At the rigid-ion Morse (force field) level, orthorhombic O8 Si2 Sn1 Zr1 (Immm) shows a volume of 10.3 Å³ per atom.

At the DFT-PBEsol level, cubic ordered Sc₀.₇₅Al₀.₂₅N (P4̄3m) shows a volume of 13.2 Å³ per atom.

At the DFT (LDA) level, chalcopyrite CdGeAs₂ (I4̄2d) shows a volume of 24.5 Å³ per atom.

According to DFT-PBE, NaAg4Br5 (C2/m) has a volume of 25.3 Å³ per atom.

According to PET-MAD-S 1.6+D3(BJ) (machine-learned potential), rhombohedral Cl3 Cs2 F3 Tl2 (R3m) has a volume of 27.0 Å³ per atom.

According to DFT-PBE, orthorhombic ordered Sn₀.₁₂₅Ge₀.₂₅Si₀.₆₂₅ (Amm2) has a volume of 22.9 Å³ per atom.

Experimentally, InCuO2 (R-3m) has a volume of 13.60 Å³/atom (diffraction). According to LDA+U, 3R-InCuO₂ has a volume of 13.3 Å³ per atom.

At the DFT-PBE level, orthorhombic Ag2 C1 S3 (Cmc2₁) shows a volume of 20.4 Å³ per atom.

According to rev-vdW-DF2, trigonal Ge2 Sb1 Sc1 Se5 (P3m1) has a volume of 24.7 Å³ per atom.

According to MACE-MPA-0 (machine-learned potential), GaAlO3 (R32) has a volume of 9.3 Å³ per atom.

According to DFT (LDA), CuAu-ordered InGaP2 (P-4m2) has a volume of 22.3 Å³ per atom.

According to RPBE, GeSiO4 (I41md) has a volume of 9.2 Å³ per atom.

According to DFT-PBE, trigonal C3 N3 Ti8 V2 (P3m1) has a volume of 11.5 Å³ per atom.

According to MACE-MPA-0 (machine-learned potential), tetragonal O6 Sr2 Ti1 Zr1 (P4/mmm) has a volume of 13.5 Å³ per atom.

According to SevenNet-0 (machine-learned potential), tetragonal Cl4 K2 Mg1 (I4/mmm) has a volume of 28.3 Å³ per atom.

Experimentally, SnSe (Fm-3m) has a volume of 27.27 Å³/atom (diffraction). At the DFT (r2SCAN) level, rock-salt SnSe (Fm3̄m) shows a volume of 27.2 Å³ per atom.

At the DFT-PBE level, hexagonal Co1 W1 (P6̄m2) shows a volume of 13.5 Å³ per atom.

Experiment gives BaSnO3 (Pm-3m) a volume of 13.87 Å³/atom (diffraction). According to MACE-MPA-0 (machine-learned potential), cubic BaSnO₃ (Pm3̄m) has a volume of 14.7 Å³ per atom.

According to MACE-MPA-0 (machine-learned potential), L10 PdNi (P4/mmm) has a volume of 13.2 Å³ per atom.

According to DFT-PBE, rhombohedral Cd1 Sn1 Te3 (R3m) has a volume of 30.6 Å³ per atom.

Experimentally, CsPbF3 (Pm-3m) has a volume of 21.77 Å³/atom (diffraction). According to DFT-PBEsol, cubic CsPbF3 (Pm-3m) has a volume of 22.2 Å³ per atom.

At the DFT (r2SCAN) level, orthorhombic Al4 Cu1 Ni1 Pt2 (Amm2) shows a volume of 13.4 Å³ per atom.

According to PET-OMat-S (machine-learned potential), orthorhombic Ge2 Sc1 V1 (Pmn2₁) has a volume of 16.9 Å³ per atom.

At the MACE-MPA-0 (machine-learned potential) level, CdHgAsI (R3m) shows a volume of 35.5 Å³ per atom.

According to Stillinger-Weber (force field), CdHg3Te4 (P-43m) has a volume of 33.8 Å³ per atom.

According to DFT-PBEsol, trigonal C1 Ge7 (P3m1) has a volume of 20.1 Å³ per atom.

At the DFT-PBEsol level, monoclinic Hf1 O8 Ti1 Zr2 (Pm) shows a volume of 19.7 Å³ per atom.

According to MACE-MPA-0+D3(BJ) (machine-learned potential), Sn3ZnO4 (Pmm2) has a volume of 18.0 Å³ per atom.

When YS (Fm-3m) is measured, the volume is 20.65 Å³/atom (diffraction). At the PET-MAD-S 1.6 (machine-learned potential) level, rock-salt YS (Fm-3m) shows a volume of 21.2 Å³ per atom.

At the DFT-PBE level, trigonal ordered Al₀.₇₅Ga₀.₂₅Sb (P3m1) shows a volume of 30.0 Å³ per atom.

Measurements on ZnSe (F-43m) find a volume of 22.55 Å³/atom (diffraction). At the DFT-PBE level, zinc-blende ZnSe (F-43m) shows a volume of 23.6 Å³ per atom.

At the PBE+D3(BJ) level, tetragonal ordered Cd₀.₅Hg₀.₅Te (P4̄m2) shows a volume of 34.2 Å³ per atom.